Simulation summary

[r2SCAN] GaInO₃ II: V/N = 11.5 Å^3/atom [expt.: volume = 11.42 Å³/atom (diffraction)]
[r2SCAN+rVV10] HfLa₃Sb₅ in P6₃/mcm, hexagonal: D_calc = 7.85 g/cm^3, E_hull (compound itself excluded from the hull) = -37 meV/atom, E_coh = 4.92 eV atom⁻¹, density of states at the Fermi level = 0.30 per eV per atom